PET-MAD-S 1.6+D3(BJ) (machine-learned potential) gives Ag2ScSbS4 (P2/m) an atomic volume of 20.0 Å^3/atom.
In experiments on TiSi2 (Fddd) at ambient pressure, the volume is 14.14 Å³/atom (diffraction). WC predicts that C40 titanium disilicide (P6_222) (at 3 GPa) has an atomic volume of 13.7 Å^3/atom.
As measured, BI3 (P63/m) has a volume of 38.96 Å³/atom (diffraction). rev-vdW-DF2 predicts that BI3 (P63/m) (remark: doubtful: two programs disagree under rev-vdW-DF2) has an atomic volume of 38.5 Å^3/atom.
r2SCAN gives InSn2AgTe4 (Imma) (Imma order with 46% unlike pairs) an atomic volume of 29.5 Å^3/atom.
BLYP predicts that PtLiBa (P4/nmm) has an atomic volume of 26.0 Å^3/atom.
PBE+U predicts that Co2Li2TeO6 (C2/m) has an atomic volume of 10.9 Å^3/atom.
r2SCAN predicts that PbCdSTe (R3m) (-3% biaxial strain in the (0001) plane) has an atomic volume of 26.4 Å^3/atom.
LDA predicts that CaSbTe3 (R-3) has an atomic volume of 33.4 Å^3/atom.
PBEsol gives Ni3Fe8Mn (Pmmm) (at 2.5 GPa) an atomic volume of 11.0 Å^3/atom.
HSE06 predicts that Si3GeC4 (Amm2) (at 6 GPa) has an atomic volume of 10.8 Å^3/atom.
r2SCAN gives WBaAs3 (C2/m) an atomic volume of 29.0 Å^3/atom.
PET-OMat-S (machine-learned potential) gives Ga3Te4 (C2/m) an atomic volume of 30.7 Å^3/atom.
rev-vdW-DF2 predicts that PtTiSe3Te (Cm) (at 1.5 GPa) has an atomic volume of 22.2 Å^3/atom.
PBEsol predicts that Nd2Cu2Cd (Immm) has an atomic volume of 21.5 Å^3/atom.
PBEsol predicts that CuCo4Se8 (F-43m) (-1% biaxial strain in the (111) plane) has an atomic volume of 17.8 Å^3/atom.
r2SCAN+D3(BJ) gives Ca3Fe2O5Br2 (I4/mmm) (-1.5% biaxial strain in the (001) plane) an atomic volume of 15.3 Å^3/atom.
PET-OMAD-S (machine-learned potential) gives Al5Ni3Pt2 (C2/m) (+3% biaxial strain in the (001) plane) an atomic volume of 13.3 Å^3/atom.
r2SCAN gives CsK2AsO4 (I-42m) (-0.5% uniaxial strain along [110]) an atomic volume of 20.2 Å^3/atom.
Experimentally, Ag2Te (P21/c) has a volume of 22.61 Å³/atom (diffraction). B1WC predicts that silver(I) telluride (Ag2Te) (Cmcm) has an atomic volume of 25.3 Å^3/atom.
PET-MAD-S 1.6 (machine-learned potential) predicts that Hg4CdSe3STe (C222_1) (+2% biaxial strain in the (010) plane) has an atomic volume of 30.2 Å^3/atom.
r2SCAN-L gives InCd3 (Pm-3m) (+0.8% biaxial strain in the (001) plane) an atomic volume of 23.4 Å^3/atom.
r2SCAN gives AlPd6Sb (Amm2) an atomic volume of 15.3 Å^3/atom.
PET-OMat-S (machine-learned potential) gives iron thioindate (FeIn2S4) (I-4) an atomic volume of 24.7 Å^3/atom.
rev-vdW-DF2 gives Re2NbWTe8 (Imm2) an atomic volume of 25.6 Å^3/atom.